C1 Sc2 in P-3m1, #164, -0.5% biaxial strain in the (0001) plane / WC / lowest zone-center optical phonon frequency (negative if imaginary): 210.4 cm⁻¹
AuZn5 in P-62m, -1% biaxial strain in the (0001) plane / r²SCAN / lowest zone-center optical phonon frequency (negative if imaginary): 82.69 cm⁻¹
Nb1 O4 Y1 in I4_1/amd, #141 / LDA (remark: doubtful: it includes the strain energy of another functional's geometry) / formation energy from the elements: -3.45 eV/atom
Sb2 Se2 Sn2 Te3 in Cm, #8 / HSE (remark: doubtful: the cell and its end members may not have kept one structure) / excess enthalpy over a mechanical mixture of Cm Sn2Sb2Se5 and Cm Sn2Sb2Te5: 23.86 meV per atom
fluorite-type NiSi2, -0.75% biaxial strain in the (110) plane / GFN1-xTB (tight binding) / atomic volume: 14.9 Å^3/atom [expt.: unstrained NiSi2 (Fm-3m): volume = 13.17 Å³/atom (diffraction)]
Cs1 Li1 Rb1 Sb1 in P2_1/m, #11 / r²SCAN (remark: without LO-TO splitting) / highest optical phonon frequency at Γ: 443 cm⁻¹
As1 S1 Si1 in P-1, #2 / rev-vdW-DF2 / formation energy from the elements: -0.34 eV/atom
Fe5 Hf1 in F-43m, #216 / r²SCAN / atomic volume: 13.3 Å^3/atom
L10 FePt / MACE-MPA-0 (machine-learned potential) / lowest zone-center optical phonon frequency (negative if imaginary): 146.1 cm⁻¹
Al1 Ir1 Rh1 Zn1 in F-43m, #216, -0.8% biaxial strain in the (110) plane / OFR2 / theoretical band gap Eg: 0.00 eV
Ga2 Hf3 N2 Nb1 in P3m1, #156 / HSE / theoretical band gap Eg: 0.00 eV
O6 Sc2 Sn1 Zn1 in R3, #146, +2% uniaxial strain along [0001] / r²SCAN (remark: without LO-TO splitting) / highest optical phonon frequency at Γ: 646 cm⁻¹
Ge1 Te1 Ti1 in P4/nmm, #129, on the lattice of HfGeTe / GGA-PBEsol (remark: without LO-TO splitting) / highest optical phonon frequency at Γ: 238 cm⁻¹
Ge1 Si1 Ti2 in Amm2, #38 / optB88-vdW / atomic volume: 15.7 Å^3/atom
Ag4 Sc1 Ti1 in P4/mmm, #123 / rVV10 / magnetization M: 0.09 μ_B/atom
Co1 Ga1 Pt1 Ti1 in I-4m2, #119, at 4 GPa / r²SCAN / a-axis length: 3.855 angstrom / lattice constant c: 7.155 angstrom / ρ: 11.61 g/cc / mean nearest-neighbor separation: 2.630 angstrom
Hf3 N4 Zr1 in Cmmm, #65 / r²SCAN / density of states within about 0.2 eV of the Fermi energy: 0.307 states/eV per atom
As1 Bi1 Lu2 O8 in C2, #5 / GGA-PBEsol / static k value: 19.5
Al1 Cu2 Ga1 S2 Se2 in C2, #5 / HSE / theoretical Eg^dir: 2.182 eV
Ge2 S1 Se2 Te1 in Cm, #8, on the lattice of Si2STeSe2 / DD-RSH-CAM / theoretical Eg^dir: 1.959 eV
Ta1 Ti1 W2 in Imm2, #44 / HSE / theoretical band gap Eg: 0.00 eV
Bi3 Fe2 Ni2 Sb1 Zr4 in C2, #5 / M05-2X / theoretical band gap Eg: 2.88 eV
As1 Co1 Te1 in Pmn2_1, #31 / r²SCAN (remark: doubtful: two programs disagree under PBEsol) / formation energy from the elements: -0.23 eV/atom
Cu1 Si2 Ti1 in P4/nmm, #129 / MS-B86bl / atomic volume: 13.6 Å^3/atom
H6 La1 Na1 Os1 in F-43m, #216 / GGA-PBEsol / reciprocal of the direction-averaged inverse hole effective mass: 2.384 m₀ / GH: 35.19 GPa / Young's modulus (Voigt–Reuss–Hill average): 89.25 GPa / elastic modulus C11: 113.9 GPa / elastic modulus C12: 39.28 GPa
Ir1 Ni1 Sr1 in Imma, #74 / GGA-PBEsol / atomic volume: 17.4 Å^3/atom
sphalerite ZnSe / HSE / theoretical band gap Eg: 2.51 eV [expt.: band gap = 2.71 eV (direct)]
Ir1 Ru2 W1 in P4/mmm, #123 / SevenNet-0 (machine-learned potential) / formation energy from the elements: -0.21 eV/atom
Li1 Se8 in P-1, #2 / rVV10 / bulk modulus K: 20 GPa
Al1 Ni6 Zr1 in P4/mmm, #123, +3% biaxial strain in the (110) plane, other dimensions held / r2SCAN-L / density of states within about 0.2 eV of the Fermi energy: 0.802 states/eV per atom
Cl4 K2 Rb1 Tl1 in P2/m, #10 / GGA-PBEsol / theoretical Eg^dir: 4.054 eV
Ag1 Al1 S2 in R-3m, #166 / PET-MAD-S 1.6 (machine-learned potential) / relative energy E_rel (reference: I-42d structure): 58.60 meV per atom